Simulation summary

monoclinic ordered Ga₁.₅Al₀.₅O₃ (Cm), at 2.5 GPa by DFT-PBE -> cell volume per atom 10.4 Å^3/atom
zinc-blende GaAs (F4̄3m), at 3 GPa by PBE+D3(BJ) -> cell volume per atom 22.1 Å^3/atom; vs expt.: GaAs (F-43m) at ambient pressure: volume = 22.59 Å³/atom (diffraction)
orthorhombic Nb₄CN₃ (Pmm2) by DFT-PBE -> cell volume per atom 10.8 Å^3/atom
Mg5Cd2O7 (C2/m) by SevenNet-0 (machine-learned potential) -> cell volume per atom 10.9 Å^3/atom
Sc2MnO3S (P-6m2) by PET-OMat-S (machine-learned potential) (remark: doubtful: it relaxed to a cell whose proportions differ from the given one's by over 8%) -> cell volume per atom 17.8 Å^3/atom
MgCu2-type CaAl₂, at 2 GPa by PBEsol+D3 -> cell volume per atom 19.9 Å^3/atom; vs expt.: CaAl2 (Fd-3m) at ambient pressure: volume = 21.49 Å³/atom (diffraction)
monoclinic ordered Zr₀.₂₅Ti₀.₇₅Si (Pm) by RPBE -> cell volume per atom 16.0 Å^3/atom
rhombohedral ordered Bi₂S₁.₅Te₁.₅ (R3m), +1.5% biaxial strain in the (001) plane by PBE+D3(BJ) -> cell volume per atom 29.5 Å^3/atom
cubic HfZn (Pm3̄m) by PET-OMat-S (machine-learned potential) -> cell volume per atom 18.0 Å^3/atom
cubic CoSi (F4̄3m) by DFT-PBE -> cell volume per atom 16.4 Å^3/atom
monoclinic ordered Sn₀.₀₆₂₅Ge₀.₁₈₇₅Si₀.₇₅ (Cm) by DFT-PBEsol -> cell volume per atom 21.3 Å^3/atom
tetragonal ordered Zr₀.₇₅Ti₀.₂₅O₂ (P4̄m2), at 10 GPa by PET-OMAD-S (machine-learned potential) -> cell volume per atom 10.2 Å^3/atom
L12 PtNi3 (Pm-3m), at 4 GPa by PET-OMat-S (machine-learned potential) -> cell volume per atom 11.9 Å^3/atom
monoclinic YNbO₄ (P2₁), +0.75% uniaxial strain along [001] by MACE-MPA-0 (machine-learned potential) -> cell volume per atom 12.6 Å^3/atom; vs expt.: unstrained YNbO4 (C2/c): volume = 12.22 Å³/atom (diffraction)
3C-AlN by PET-OMAD-S (machine-learned potential) -> cell volume per atom 10.5 Å^3/atom; vs expt.: AlN (P63mc): volume = 10.43 Å³/atom (diffraction)
FeAs2F12 (I-42d) by PBE+U -> cell volume per atom 14.9 Å^3/atom
monoclinic Na₃Li₃CdBr₈ (C2/m), -0.75% biaxial strain in the (100) plane by PET-MAD-S 1.6 (machine-learned potential) -> cell volume per atom 24.9 Å^3/atom
trigonal WMo₂ (P3̄m1), +1% biaxial strain in the (0001) plane by DFT-r2SCAN -> cell volume per atom 16.0 Å^3/atom
rhombohedral PtCo₅Al₂ (R3̄m) by PET-OMat-S (machine-learned potential) -> cell volume per atom 12.1 Å^3/atom
monoclinic Ag₂PdP₂O₇ (C2/c), +2% biaxial strain in the (010) plane by DFT (LDA) -> cell volume per atom 13.0 Å^3/atom; vs expt.: unstrained Ag2PdP2O7 (C2/c): volume = 13.71 Å³/atom (293 K, diffraction)
orthorhombic AgAl₇ (Pmmm) by DFT-PBEsol -> cell volume per atom 16.3 Å^3/atom
trigonal ordered Ga₀.₅Al₀.₅As₀.₅Sb₀.₅ (P3m1), +3.6% uniaxial strain along [1-100] by DFT (LDA) -> cell volume per atom 25.7 Å^3/atom
trigonal Sr₂GeMnO₆ (P3̄m1) by MACE-MPA-0 (machine-learned potential) (remark: not the ground state) -> cell volume per atom 13.0 Å^3/atom
Ruddlesden-Popper Sr2TiO4 (I4/mmm), +1% uniaxial strain along [100] by rigid-ion Morse (force field) -> cell volume per atom 13.9 Å^3/atom; vs expt.: unstrained Sr2TiO4 (I4/mmm): volume = 13.58 Å³/atom (diffraction)
monoclinic Cd₃S₂Se (C2/m) by PET-MAD-S 1.6 (machine-learned potential) -> cell volume per atom 21.1 Å^3/atom
rhombohedral GaAlO₃ (R3m), -1% uniaxial strain along [1-100] by PBE+D3(BJ) -> cell volume per atom 10.4 Å^3/atom
cubic Si₈Ge₇C (F4̄3m), +1% biaxial strain in the (001) plane by GFN1-xTB (tight binding) -> cell volume per atom 21.5 Å^3/atom
rhombohedral Mg₃Zn₄O₇ (R3m), R3m order with 14% unlike pairs by rigid-ion Morse (force field) -> cell volume per atom 11.8 Å^3/atom
CaF2-type NiSi₂ by GFN1-xTB (tight binding) -> cell volume per atom 15.0 Å^3/atom; vs expt.: volume = 13.17 Å³/atom (diffraction)
trigonal ordered Si₀.₅Ge₀.₅ (P3m1), at 1 GPa by DFT-PBEsol -> cell volume per atom 21.2 Å^3/atom
tetragonal BaTi₂SnO₆ (P4/mmm) by PET-OMat-S (machine-learned potential) -> cell volume per atom 12.7 Å^3/atom
orthorhombic BaO₂ (Pnma), at 1.5 GPa by DFT-PBE -> cell volume per atom 16.8 Å^3/atom; vs expt.: BaO2 (I4/mmm) at ambient pressure: volume = 16.33 Å³/atom (diffraction)